Calculated properties

We ran r2SCAN+rVV10 on r-BN (R3m) (-2% uniaxial strain along [11-20]) and found that its energy relative to the unstrained cell is 10.25 meV/atom and its uniaxial stress, positive in tension is -18.66 GPa.
When AlAs₂In₃Sb₂ (R3m, no. 160) ((0001) biaxial strain, ε = -1.2%) is calculated with MACE-MPA-0 (machine-learned potential), the energy relative to the unstrained cell is 2.480 meV/atom and the mean in-plane stress, positive in tension is -1.074 GPa.
When WC-type MoP (strained +2.25% in shear between [112̄0] and [11̄00]) is calculated with MACE-MPA-0 (machine-learned potential), the lowest optical phonon at the zone centre (negative if imaginary) is 197.8 cm⁻¹.
We ran hybrid DFT (HSE06) on Al₃TaTi₂ (Cmmm, no. 65) and found that its density of states within about 0.2 eV of the Fermi level is 0.480 states/eV per atom, its shear modulus (Hill average) is 87.64 GPa, its Young's modulus (Hill average) is 216.5 GPa, its Poisson's ratio (Hill average) is 0.235, its longitudinal speed of sound in a polycrystal is 6.424 km/s and its transverse speed of sound in a polycrystal is 3.780 km/s.
We ran DFT (r2SCAN) on GeO2 (Ima2) (remark: without LO-TO splitting) and found that its highest zone-center phonon is 1002 cm⁻¹. Measurements on GeO2 (rutile-type, P42/mnm) find a highest zone-centre phonon of 873 cm⁻¹ (300 K, micro-Raman spectroscopy).
We ran DFT-PBEsol on AgPd₇ (Fm3̄m, no. 225) (remark: doubtful) and found that its density of states within about 0.2 eV of the Fermi level is 1.527 states/eV per atom.
We ran HSEsol on monoclinic Ag₂CO₃ and found that its volume is 12.5 Å³ per atom. As measured, it has a volume of 12.57 Å³/atom (diffraction).
When S₄SnTi (P3̄m1, no. 164) (biaxially strained by +2.25% in the (0001) plane, cell otherwise fixed) is calculated with r2SCAN+D3(BJ), the mean distance to the nearest neighbour is 2.516 Å, the shortest distance from S to its first shell of neighbours is 2.472 Å and the longest distance from S to its first shell of neighbours is 2.560 Å.
When Au₃Hf₂Mg (P4/mmm, no. 123) is calculated with DFT-PBEsol, the lowest optical phonon at the zone centre (negative if imaginary) is 52.40 cm⁻¹.
We ran DFT (r2SCAN) on Au₂B (P6₃/mmc, no. 194) and found that its density of states within about 0.2 eV of the Fermi level is 0.312 states/eV per atom.
We ran DFT-PBEsol on Cl₆Rb₂Ti (R3̄, no. 148) (with the lattice vectors of Rb₂ZrCl₆) and found that its mean distance to the nearest neighbour is 2.613 Å and its mean distance from the Ti site to its 6 nearest neighbours is 2.341 Å.
We ran DFT (r2SCAN) on Br₅CsIn₄ (I4/m, no. 87) (with the lattice vectors of CsIn₄I₅) and found that its calculated smallest direct gap is 2.710 eV.
When O₅Ra₄Sr (I4/m, no. 87) is calculated with TPSS, the hole mass (harmonic mean over directions) is 0.926 m_e.
When Ag₂F₃Rb (Immm, no. 71) (with the lattice vectors of RbNa₂F₃) is calculated with optB86b-vdW, the density of states within about 0.2 eV of the Fermi level is 0.116 states/eV per atom.
We ran PET-MAD-S 1.6 (machine-learned potential) on F₆TlV (R3̄m, no. 166) (with the lattice vectors of TlTaF₆) and found that its lowest optical phonon at the zone centre (negative if imaginary) is -64.49 cm⁻¹.
We ran hybrid DFT (HSE06) on Br₃CsPb (R3̄c, no. 167) ((0001) biaxial strain, ε = +1.5%) and found that its volume is 41.9 Å³ per atom. As measured, unstrained Br3CsPb (Pnma) has a volume of 39.83 Å³/atom (diffraction).
When SSe₇TiZr₃ (P3m1, no. 156) is calculated with HSE06+D3, the volume is 24.7 Å³ per atom.
When Ba₇CaCd₂ (P1, no. 1) is calculated with r2SCAN+D3(BJ), the density of states within about 0.4 eV of the Fermi level is 1.165 states/eV per atom and the energy of mixing from Ca4Cd and Ba4Cd in the I4/m structure is 9.300 meV/atom.
We ran DFT (LDA) on t-O₂Zr (5 GPa) and found that its volume is 10.4 Å³ per atom. Measurements on O2Zr (P42/nmc) at ambient pressure find a volume of 11.16 Å³/atom (diffraction).
We ran DFT (r2SCAN) on BiGaGe₂Te₅ (Cm, no. 8) (with the lattice vectors of Ge₂BiSbTe₅) and found that its mean distance to the nearest neighbour is 2.743 Å and its mean distance from the Ga site to its 6 nearest neighbours is 2.998 Å.
We ran r2SCAN+D3(BJ)-ATM on C₂ClNO (P1̄, no. 2) and found that its calculated smallest direct gap is 3.763 eV.
We ran r2SCAN-L on SrPdGa3 (I4mm) and found that its formation energy is -0.59 eV per atom.
When Mn3Co4Ge (I4/mmm) (+0.8% biaxial strain in the (100) plane) is calculated with hybrid DFT (HSE06) (remark: doubtful), the energy relative to the unstrained cell is 1.094 meV/atom and the mean in-plane stress, positive in tension is 1.501 GPa.
We ran hybrid DFT (HSE06) on Al₂GaP₃ (P3m1, no. 156) (1 GPa) and found that its calculated band gap is 2.24 eV.